[r2SCAN+rVV10] WSTe (P3m1): volume per atom = 22 Å^3/atom
[vdW-DF2] rhombohedral Si3C (#160), P = 5 GPa: volume per atom = 15 Å^3/atom
[HISS+SOC] BeCdPo2 (Pmn21): computed smallest valence-to-conduction band gap at the same k-point = 0.375 eV, direction-averaged hole mass m_h (harmonic mean) = 0.062 m_e
[r2SCAN+D3(BJ)] triclinic CuSeO3 (#2) (remark: not the ground state): b-axis length = 5.416 Å, cell parameter along the c axis = 7.020 Å, theoretical density = 4.598 g/cm³, average nearest-neighbor distance = 1.756 Å, smallest first-neighbour distance of oxygen = 1.680 Å, distance from O to its farthest first-shell neighbor = 1.970 Å
[PET-OMAD-S (machine-learned potential)] wolframite-type MgWO4 (remark: without LO-TO splitting): highest optical phonon frequency at Γ = 896 cm⁻¹; vs experimental value: highest zone-centre phonon 916.8 cm⁻¹ (wolframite, highest Raman-active mode (Ag); infrared modes not listed, Raman spectroscopy)
[HSE] Mg2TiO4 (Pbam): theoretical density = 3.754 g/cm³, average nearest-neighbor distance = 1.978 Å, lattice parameter a = 5.082 Å, b-axis length = 9.515 Å, cell parameter along the c axis = 2.936 Å, closest interatomic contact involving titanium = 1.958 Å; vs experimental value: Mg2TiO4 (Fd-3m): density 3.53 g/cm³ (298 K)
[G0W0+BSE] monoclinic Ga2O3, +2% strain applied along the [010] axis: index of refraction at 589 nm (excitons included) = 1.950; vs experimental value: unstrained Ga2O3 (C2/m): refractive index 1.88 (single crystal, at 980 nm, higher of two values)
[SevenNet-0 (machine-learned potential)] trigonal Hf3C2N (#164): bulk modulus B_0 = 256 GPa
[r²SCAN] rhombohedral Ba2SrRuS6 (#148) (remark: not the ground state; doubtful): lowest ω_opt(Γ) (< 0 if imaginary) = -83.25 cm⁻¹
[r²SCAN] rhombohedral LuAlO3 (#167): lowest ω_opt(Γ) (< 0 if imaginary) = -73.42 cm⁻¹, average electronic part of the relative permittivity = 3.932, n_∞ (orientational average) = 1.983, linear birefringence (e-ray index minus o-ray index) = -0.041; vs experimental value: LuAlO3 (Pnma): refractive index 1.94 (single crystal, at 365 nm, Ce-activated)
[GGA-PBEsol] monoclinic In4HfO8 (#12): electron effective mass = 0.26 m_e
[DD-r2SCANH] trigonal Ti2Sn3C5 (#156): computed smallest valence-to-conduction band gap at the same k-point = 2.377 eV
[WC] Sr2CaInN (P4/mmm): lowest ω_opt(Γ) (< 0 if imaginary) = 74.80 cm⁻¹
[r²SCAN] monoclinic MgB2SeS3 (#8), biaxially strained by +2.25% in the (100) plane (remark: without LO-TO splitting): highest optical phonon frequency at Γ = 754 cm⁻¹
[LDA] orthorhombic Mo3Al2GaSb3 (#42) (remark: doubtful: it includes the strain energy of another functional's geometry): formation energy from the elements = -0.1 eV per atom
[rSCAN] Ca2TiPbO6 (Fm-3m): formation energy from the elements = -2.5 eV per atom
[r²SCAN] orthorhombic Ge7C (#25): formation energy from the elements = 0.3 eV per atom
[r²SCAN] rhombohedral Ca2LaNbO6 (#146), +2% biaxial (0001) strain at constant perpendicular cell length: average nearest-neighbor distance = 2.120 Å, smallest first-neighbour distance of niobium = 1.956 Å, distance from Nb to its farthest first-shell neighbor = 2.111 Å
[r2SCAN+D3(BJ)-ATM] monoclinic Sr5MgO6 (#12), biaxially strained by +3% in the (100) plane: lowest ω_opt(Γ) (< 0 if imaginary) = -125.3 cm⁻¹, average electronic part of the relative permittivity = 3.534, n_∞ (orientational average) = 1.880
[HSE] tetragonal Y2CuO2 (#139): second-order elastic constant C33 = 128.4 GPa, second-order elastic constant C44 = 13.04 GPa, isotropic Poisson ratio (VRH) = 0.317
[r2SCAN+rVV10] tetragonal AgCuCdGeS4 (#82): volume per atom = 21 Å^3/atom
[GGA-PBEsol] Sn4Ge7Si (P3m1), -3% biaxial strain in the (0001) plane, other dimensions held: average in-plane stress (tensile positive) = -4.708 GPa
[GGA-PBEsol] 10H-SiC (P3m1), +1% biaxial strain in the (10-10) plane, other dimensions held (remark: without LO-TO splitting): highest optical phonon frequency at Γ = 919 cm⁻¹; vs experimental value: unstrained SiC (3-layer polytype, F-43m): highest zone-centre phonon 795 cm⁻¹ (Raman)
[PET-MAD-S 1.6 (machine-learned potential)] AgIn5S8 (P-42m): lowest ω_opt(Γ) (< 0 if imaginary) = 35.45 cm⁻¹, lattice thermal conductivity at room temperature, averaged over x, y and z = 1.468 W/m·K, phonon thermal conductivity perpendicular to the c-axis at room temperature = 1.947 W/m·K, c-axis κ_lat at room temperature = 0.509 W/m·K, isotopically pure lattice thermal conductivity κ_pure at room temperature, averaged over x, y and z = 1.473 W/m·K; vs experimental value: AgIn5S8 (alloy, Fd-3m): thermal conductivity 2.6 W/(m K) (300 K, absolute steady-state method)